DFT results

| Compound | Space group | System | Functional | Remark | Result | experimental value |
|---|---|---|---|---|---|---|
| Sc$_{3}$Rb$_{3}$Po$_{2}$Se$_{4}$ | C2/m | - | r²SCAN | - | net spin moment 0.00 μ_B/atom | - |
| ZnAlAsS | Cc | - | r²SCAN | - | atomic volume 21.2 Å^3/atom | - |
| (001)-oriented TiZr$_{2}$HfSi$_{6}$Se$_{2}$ surface | Pmma | - | r²SCAN | on the first side of (001), next to Se and Zr | r2SCAN activation energy for H$_{2}$ dissociation from the gas phase 2.09 eV; final-state energy for H$_{2}$ dissociation onto adjacent sites (r2SCAN) 1.83 eV; E$_{TS}$ for H$_{2}$ dissociation in r2SCAN 2.09 eV | - |
| GaIn6GdSe20 | P21 | - | r2SCAN+rVV10 | - | atomic volume 28.2 Å^3/atom | - |
| Mg$_{7}$Y | P-43m | - | r²SCAN | - | atomic volume 24.2 Å^3/atom | - |
| Zn$_{15}$Mg$_{3}$Ge$_{2}$F$_{40}$ | Pm | - | HSE | - | formation energy -2.61 eV per atom | - |
| Ni$_{3}$Sr$_{4}$O$_{10}$ | Pbca | - | r²SCAN | - | theoretical density 5.48 g/cm^3; formation energy ΔE$_{cp}$ relative to the most competing phases 24 meV atom⁻¹; cohesive energy 4.96 eV per atom | - |
| GeS | P2$_{1}$/c | - | r2SCAN+rVV10 | - | atomic volume 21.5 Å^3/atom | GeS (Pnma): volume 20.48 Å³/atom (diffraction) |
| (001)-oriented Sm$_{2}$Sr$_{21}$O$_{24}$ surface | P2/m | - | r²SCAN | - | specific surface energy 0.61 J/m^2 | - |
| NiAl2O4 | Imma | - | r²SCAN | - | atomic volume 9.3 Å^3/atom | - |
| Pt11Ge6 | Imm2 | neutral Pt vacancy, Pt-rich | r²SCAN | - | E$_{form}$ 0.30 eV | - |
| Zr2TeI2 | P-62c | - | rev-vdW-DF2 | - | interlayer sliding barrier 0.26 meV/Å^2; sliding energy barrier (higher value if there are two interlayer gaps) 0.26 meV/Å^2 | - |
| ZnAlPS | Pmc21 | - | r²SCAN | - | formation energy -0.86 eV per atom | - |
| In$_{4}$Rh$_{3}$RuNi$_{4}$Mg$_{4}$ | P-43m | - | r²SCAN | - | atomic volume 15.0 Å^3/atom | - |
| CdSnO$_{4}$H$_{2}$ | Cm | - | r²SCAN | - | atomic volume 11.2 Å^3/atom | - |
| SnTiOs$_{2}$ | Fm-3m | - | r2SCAN+rVV10 | - | formation energy -0.33 eV per atom | - |